{"formula": "GdNiAl2", "sg": "Cmcm, orthorhombic", "xc": "r2SCAN", "V/N [Å^3/atom]": 18.0}
{"formula": "InBr", "sg": "Cmcm, orthorhombic", "xc": "r2SCAN+rVV10", "V/N [Å^3/atom]": 31.1, "observed": "volume = 32.67 Å³/atom (diffraction)"}
{"formula": "LaPdAs", "sg": "P6_3/mmc, hexagonal", "xc": "PBEsol", "V/N [Å^3/atom]": 21.6}
{"formula": "Pt2CuAl", "sg": "Fm-3m", "xc": "r2SCAN", "V/N [Å^3/atom]": 13.8}
{"formula": "Sc5C2O3", "sg": "I4/mmm, tetragonal", "xc": "r2SCAN", "V/N [Å^3/atom]": 11.7}
{"formula": "K2NiF6", "sg": "Fm-3m, cubic", "xc": "r2SCANh", "V/N [Å^3/atom]": 14.4}
{"formula": "Rb2Pd(NO2)2Cl2", "sg": "Cmce, orthorhombic", "xc": "HSE06", "V/N [Å^3/atom]": 21.9, "observed": "volume = 20.71 Å³/atom (diffraction)"}
{"formula": "ThRu3B2", "sg": "P6/mmm, hexagonal", "xc": "r2SCAN", "V/N [Å^3/atom]": 13.5, "observed": "volume = 13.54 Å³/atom (diffraction)"}
{"formula": "KNa3HgO3", "sg": "P4/nmm", "xc": "r2SCAN", "V/N [Å^3/atom]": 18.1}
{"formula": "Sr4Al5", "sg": "P-3m1, trigonal", "xc": "r2SCAN", "V/N [Å^3/atom]": 28.7}
{"formula": "Zr12P13Se11", "sg": "Pmm2, orthorhombic", "xc": "r2SCAN", "V/N [Å^3/atom]": 20.1}
{"formula": "Na2MoO4", "sg": "Cmcm, orthorhombic", "xc": "r2SCAN", "V/N [Å^3/atom]": 14.8, "observed": "Na2MoO4 (Fd-3m): volume = 13.50 Å³/atom (298 K, diffraction)"}